{"formula": "Si2S3", "sg": "P-31m", "xc": "HSE", "theoretical band gap [eV]": 0.00}
{"formula": "Ag2ZnGeS2Se2", "sg": "Fmm2", "xc": "DFT-LDA", "formation energy from the elements [eV/atom]": -0.29}
{"formula": "Ba₄AgAuO₆", "sg": "Cmcm, no. 63", "case": "P = 15 GPa", "xc": "GGA-PBEsol", "atomic volume [A^3/atom]": 15.4, "expt.": "Ba4AgAuO6 (Cmcm) at ambient pressure: volume 18.22 Å³/atom (diffraction)"}
{"formula": "Se", "sg": "Cmme", "xc": "rVV10", "atomic volume [A^3/atom]": 30.0, "expt.": "Se (P21/c): volume 29.81 Å³/atom (299 K, diffraction)"}
{"formula": "TiZnPb₂", "sg": "P4/mmm, no. 123", "xc": "HSE03", "theoretical band gap [eV]": 0.00}
{"formula": "S", "sg": "P3221", "case": "+3% biaxial strain in the (11-20) plane", "xc": "MACE-MPA-0+D3(BJ) (machine-learned potential)", "atomic volume [A^3/atom]": 26.6, "expt.": "unstrained S (Fddd): volume 25.32 Å³/atom (diffraction)"}
{"formula": "HfZn3AlGa2", "sg": "P1", "xc": "HSE", "theoretical band gap [eV]": 0.00}
{"formula": "YPd₂In₃", "sg": "P6/mmm, no. 191", "xc": "HSE", "remark": "without LO-TO splitting", "highest optical phonon frequency at Γ [cm-1]": 245}